Calculated properties

Crystal, Symmetry, System, Theory, Remark, Result, measured
AlSb (110), -, 6.5 Å film, TPSS, doubtful: it includes the strain energy of another functional's geometry, surface formation energy 0.6 J/m², -
Ba5SrO6, C2/m, "neutral Ba vacancy (site 1 of 3), 24-atom cell, from the pure elements", SCAN, doubtful: it includes the strain energy of another functional's geometry, ΔE_f 7.1 eV, -
LuAl3 (0001), "P63/mmc, #194", 9.2 Å film, DFT-PBEsol, -, N(E) within ~0.2 eV of E_F 0.640 states/eV per atom, -
PbSn4, "I-4m2, #119", -, DFT-PBEsol, -, Voigt–Reuss–Hill shear modulus 17.29 GPa; Young's modulus (Voigt–Reuss–Hill average) 45.07 GPa; single-crystal elastic constant C11 64.06 GPa; single-crystal elastic constant C12 20.43 GPa; single-crystal elastic constant C13 30.02 GPa; single-crystal elastic constant C33 54.27 GPa, -
HfZrCN, "R3m, #160", -, DFT-PBE, -, N(E) within ~0.2 eV of E_F 0.248 states/eV per atom; average Fermi velocity 8.360 10⁵ m/s, -
Ge (001), -, "5.8 Å film, hydrogen-capped", DFT-HSE06, -, calculated direct band gap 2.650 eV, -
orthorhombic Cu2GeSe3 (100), -, 4.0 Å film, DFT-r2SCAN, -, calculated bandgap energy 0.8 eV, bulk Cu2GeSe3 (Imm2): band gap 0.78 eV
W2CrMoO12, "Imm2, #44", -, vdW-DF-cx, doubtful: the cell and its end members may not have kept one structure, ΔH_mix relative to WMoO6 (Imma) and WCrO6 (Imma) 5.437 meV atom⁻¹, -
SnGe2SeTe2 (010), "P3m1, #156", 6.3 Å film, PET-MAD-S 1.6 (machine-learned potential), -, surface formation energy 0.4 J/m², -
AlBN2 (11-20), "P3m1, #156", 5.7 Å film, LAK, -, conduction band minimum below the vacuum level 2.5 eV, -
TaW3Si8, "Fmmm, #69", "Ga_Si center (next to 5 Si and 5 W), 1 in 16", PET-OMat-S (machine-learned potential), -, energy of substitution 0.7 eV, -
FeB-type TiSi (010), "Pnma, #62", 5.4 Å film, DFT-PBEsol, -, surface formation energy 2.2 J/m², -